Simulation summary

* barium strontium calcium oxide BaSr₃CaO₅ (Cm, monoclinic): r2SCAN meta-GGA me* 0.54 m_0
* Cd3HgZn2Se6 (Cm): PET-OMAD-S (machine-learned potential) polycrystalline shear wave velocity 1.725 km/s, ΘD (elastic) 194.2 K
* hafnium tantalum niobium germanide Hf₂TaNbGe₂ (Immm, orthorhombic): HSEsol+SOC calculated energy band gap 0.00 eV
* WAl5 (R32), +3.6% uniaxial strain along [1-100]: EAM (force field) (remark: doubtful: it relaxed to a cell whose proportions differ from the given one's by over 8%; without LO-TO splitting) ω_max(Γ) 270 cm⁻¹
* AgLaOSe (P4/nmm, tetragonal), +1% uniaxial strain along [001]: DFT (PBEsol) lowest Γ-point phonon frequency excluding acoustic modes (imaginary reported as negative) 44.92 cm⁻¹
* intermetallic ZrAgInSn (Pmmm, orthorhombic): OFR2 enthalpy of formation -0.29 eV per atom
* CsNaK2I4 (P2/m): SevenNet-l3i5 (machine-learned potential) bulk elastic modulus 10 GPa
* Ga4Te3Se (P3m1), at 1.5 GPa: r²SCAN+D3(BJ) cell volume per atom 27.6 Å³ per atom
* AsCdSbSn (R3m, rhombohedral): r2SCAN meta-GGA enthalpy of formation -0.13 eV per atom
* HfPt4 (I4/m), on the lattice of VPt4: AM05 DOS within ~0.2 eV of EF 0.920 states/eV per atom
* Ir2CrGaO8 (Immm): rMS-RPBEl (remark: doubtful: it includes the strain energy of another functional's geometry) enthalpy of mixing ΔH_mix from the Cmmm end members IrGaO₄ and IrCrO₄ -4.053 meV atom⁻¹
* Al₃AsN₂ (Cm, monoclinic): r2SCAN meta-GGA DOS within ~0.4 eV of EF 0.066 states/eV per atom
* lanthanum palladium oxide La₂Pd₂O₅ (P4₂/m, tetragonal): SCAN+rVV10 enthalpy of formation -2.55 eV per atom
* intermetallic PtNi₂Co₃ (P4/mmm, tetragonal): HSE06 hybrid DFT (remark: doubtful: it relaxed to a cell whose proportions differ from the given one's by over 8%) DOS within ~0.2 eV of EF 0.353 states/eV per atom, degree of spin polarisation around EF -35.21 %, largest local magnetic moment (spin contribution) 2.384 μB
* intermetallic Pd₂NiSn (Fm-3m, cubic): LAK DOS within ~0.2 eV of EF 0.610 states/eV per atom, mean Fermi speed 5.810 10⁵ m/s
* S₅TeV₂Zr (P3m1, trigonal), on the lattice of V2MoS5Te: rVV10 DOS within ~0.2 eV of EF 0.495 states/eV per atom, degree of spin polarisation around EF -39.08 %, largest local magnetic moment (spin contribution) 0.753 μB
* La3TaO7 (C2221): DFT (PBEsol) cell volume per atom 14.9 Å³ per atom
* orthorhombic B₂Os (Pmmn, orthorhombic), +2% biaxial strain in the (001) plane: PET-OMat-S (machine-learned potential) cell volume per atom 9.6 Å³ per atom; vs measured: unstrained B2Os (Pmmn): volume 9.14 Å³/atom (diffraction)
* GePb₃SSe₃ (Cm, monoclinic), on the lattice of Pb3SnSSe3: DFT (PBEsol) lowest Γ-point phonon frequency excluding acoustic modes (imaginary reported as negative) -42.13 cm⁻¹
* iron copper boride FeCuB₂ (Imm2, orthorhombic): OFR2 enthalpy of formation 0.21 eV per atom
* YVIr2Al (I-4m2): HSEsol DOS within ~0.2 eV of EF 0.904 states/eV per atom
* intermetallic Ti₃NbPd₂ (P4/mmm, tetragonal): DFT (PBEsol) ρ0λ within the basal plane 6.924 10⁻¹⁶ Ω m², out-of-plane (c-axis) ρλ product 14.11 10⁻¹⁶ Ω m², ν_VRH 0.387
* S₃Se₂TeTi₃ (R3, rhombohedral), at 1 GPa: DFT (PBEsol) calculated energy band gap 0.00 eV
* NiAuTe (F-43m): DFT (PBEsol) calculated energy band gap 0.00 eV
* Au2SiS3 (Cc): HSE06 hybrid DFT polycrystalline shear wave velocity 1.434 km/s, ΘD (elastic) 163.5 K
* Mg₆SeTe₅ (R3, rhombohedral), +2% biaxial strain in the (10-10) plane: PET-OMat-S (machine-learned potential) cell volume per atom 33.9 Å³ per atom
* Y3PdAg2 (P4/mmm): DFT (PBEsol) (remark: without LO-TO splitting) ω_max(Γ) 165 cm⁻¹
* ZrRuZn2 (P4/mmm): PET-OMat-S (machine-learned potential) lowest Γ-point phonon frequency excluding acoustic modes (imaginary reported as negative) 76.57 cm⁻¹
* Ga4AlInN4SbP (Cm): SOGGA (remark: doubtful: the cell and its end members may not have kept one structure) enthalpy of mixing ΔH_mix from the Cm end members Ga₄Al₂N₄SbP and Ga₄In₂N₄SbP 35.27 meV atom⁻¹
* ordered InP₀.₆Sb₀.₄ (I-4m2, tetragonal): vdW-DF-C09 enthalpy of formation -0.08 eV per atom
* intermetallic Zr₂RuHg (P4/mmm, tetragonal): DFT (PBEsol) cell volume per atom 18.9 Å³ per atom
* cesium strontium calcium iodide Cs₂SrCaI₆ (Fm-3m, cubic): PET-MAD-S 1.6 (machine-learned potential) enthalpy of formation -2.01 eV per atom